DFT (PBEsol) predicts that HfZrGe2O8 (space group C2/m) has a lowest optical phonon at the zone centre (negative if imaginary) of -90.82 cm⁻¹. Experiment gives unstrained BaTiO3 (phase not stated) an electron mass of 10 m_e (smallest effective mass, slightly oxygen-deficient). vdW-DF-cx gives cubic perovskite BaTiO3 ([110] axis strained uniaxially by +0.5%) a mean electron effective mass of 0.57 electron masses. rev-vdW-DF2 predicts that W4S3Se5 (space group P3m1) (+2.25% uniaxial strain along [0001]) has a volume of 20.0 Å³ per atom. PET-OMat-S (machine-learned potential) predicts that Hf3Mn (space group P4/mmm) has a formation energy of -0.05 eV per atom. DFT-LDA predicts that a freestanding sheet of Al2SeS (biaxial strain ε∥ = +1%) has an energy relative to the unstrained cell of 1.813 meV/atom and a mean in-plane stress, positive in tension of 1.020 N/m. Experimentally, Cs2NaInCl6 (Fm-3m) has an optical gap of 4.9 eV (powder, UV-vis absorption). DFT-LDA predicts that elpasolite Cs2NaInCl6 has a calculated smallest direct gap of 3.086 eV. DFT (PBE) gives BaZrGe2Si2 (space group Imm2) (remark: doubtful) a density of states within about 0.2 eV of the Fermi level of 0.241 states/eV per atom. PET-MAD-S 1.6 (machine-learned potential) gives C11b NbSi2 (space group I4/mmm) (remark: without LO-TO splitting) a highest zone-center phonon frequency of 338 cm⁻¹. As measured, Pt (Fm-3m) has a bulk modulus of 276 GPa (fcc, 298 K, annealed). RPBE predicts that face-centered cubic Pt has a bulk modulus of 231 GPa. hybrid DFT (HSE06) predicts that Nb4WCN4 (space group P3m1) has a calculated band gap of 0.00 eV. PET-MAD-S 1.6 (machine-learned potential) gives Hf3ZrO8 (space group I-42m) (biaxial ε∥ = -1.5%, (100) plane) an energy relative to the unstrained cell of 6.971 meV/atom and a mean in-plane stress, positive in tension of -6.936 GPa. As measured, ScN (Fm-3m) has a bulk modulus of 221 GPa (powder, synchrotron XRD in a diamond anvil cell to 53.9 GPa). DFT (PBE) gives rock-salt ScN (space group Fm-3m) a bulk modulus of 199 GPa. In the lab, Ga (orthorhombic, A11, Cmce) shows a density of 5.907 g/cm³. DFT (r2SCAN) predicts that Ga (space group I-43d) has a lattice constant a of 5.979 Å, a density of 6.501 g/cm³, a mean distance to the nearest neighbour of 2.796 Å, a shortest distance from Ga to its first shell of neighbours of 2.796 Å and a longest distance from Ga to its first shell of neighbours of 2.796 Å. PET-OMAD-S (machine-learned potential) gives NiAuMg2 (space group P4/mmm) (biaxial ε∥ = -1%, (110) plane) (remark: doubtful: it relaxed to a cell whose proportions differ from the given one's by over 8%) an energy relative to the unstrained cell of 0.514 meV/atom and a mean in-plane stress, positive in tension of -0.520 GPa. DFT (PBEsol) predicts that a freestanding sheet of BiSbS3 has an ionization potential of 5.90 eV. EAM (force field) predicts that CuAl3 (space group R-3m) (biaxial ε∥ = +0.5%, (11-20) plane) has an energy relative to the unstrained cell of 0.479 meV/atom and a mean in-plane stress, positive in tension of 1.065 GPa. DFT (PBE) predicts that Ca2ZrTiO6 (space group P4/mmm) (at 6 GPa) has a lattice constant a of 3.989 Å, a lattice constant c of 7.910 Å, a density of 4.160 g/cm³, a mean distance to the nearest neighbour of 2.104 Å, a shortest distance from Ti to its first shell of neighbours of 1.884 Å and a longest distance from Ti to its first shell of neighbours of 1.994 Å. DFT (PBEsol) predicts that a freestanding sheet of WMoO6 (biaxial strain ε∥ = -0.75%) (remark: doubtful) has an ionization potential of 8.19 eV. Tersoff (force field) gives SiGe (space group R3m) (biaxial ε∥ = -0.5%, (0001) plane) an energy relative to the unstrained cell of 0.667 meV/atom and a mean in-plane stress, positive in tension of -1.015 GPa. HSE06@PBE gives Ag2TeO3 (space group C2/m) (-3% uniaxial deformation along [100], cell otherwise fixed) a calculated band gap of 2.38 eV. SevenNet-l3i5 (machine-learned potential) gives Sr3ZnFe2O6 (space group P4/mmm) a lowest optical phonon at the zone centre (negative if imaginary) of 44.89 cm⁻¹. In the lab, MgB2 (P6/mmm) shows a Poisson's ratio of 0.181 (ceramic, resonant ultrasound spectroscopy). DFT (r2SCAN) predicts that AlB2-type MgB2 (space group P6/mmm) has an elastic constant C13 of 39.06 GPa, an elastic constant C33 of 276.9 GPa, an elastic constant C44 of 75.38 GPa, a Poisson's ratio (Hill average) of 0.173, a longitudinal speed of sound in a polycrystal of 11.06 km/s and a transverse speed of sound in a polycrystal of 6.954 km/s. DFT (PBEsol) gives Cs3BrI2 (space group I4/mmm) (under biaxial strain of -2.25% in the (001) plane, other dimensions fixed) a lowest optical phonon at the zone centre (negative if imaginary) of 16.13 cm⁻¹ and a mean electronic relative permittivity of 2.885. SCAN gives Mg2Co3Ni3C2 (space group P-4m2) (remark: doubtful: it includes the strain energy of another functional's geometry) a formation energy of -0.05 eV per atom. DFT (PBEsol) predicts that Ga2AlPAs2 (space group I-4m2) (remark: without LO-TO splitting) has a highest zone-center phonon frequency of 387 cm⁻¹. SevenNet-l3i5 (machine-learned potential) gives YSi2NbO8 (space group I-4) (biaxial ε∥ = -3.6%, (001) plane) a volume of 9.9 Å³ per atom. In the lab, NbO2 (I41/a) shows a volume of 11.59 Å³/atom (diffraction). vdW-DF2 gives rutile NbO2 a volume of 12.6 Å³ per atom. DFT-LDA predicts that LiScO2 (space group P4_12_12) has a mean electron effective mass of 0.61 electron masses. DFT (PBE) gives ZrRuCo5Ge6 (space group Cmm2) (remark: doubtful: it includes the strain energy of another functional's geometry) a formation energy of -0.30 eV per atom. DFT (PBE) gives a freestanding sheet of In3GaS4 (biaxial strain ε∥ = -1%) a hole mass (harmonic mean over directions) of 2.671 m_e. In the lab, unstrained Ag (P63/mmc) shows a volume of 17.81 Å³/atom (diffraction). DFT (PBE) predicts that hcp Ag (space group P63/mmc) (+1.5% biaxial strain in the (0001) plane) has a volume of 18.2 Å³ per atom. SevenNet-l3i5 (machine-learned potential) gives spinel Sc2MnSe4 ([001] axis strained uniaxially by -3%) an energy relative to the unstrained cell of 2.435 meV/atom and a uniaxial stress, positive in tension of -0.984 GPa.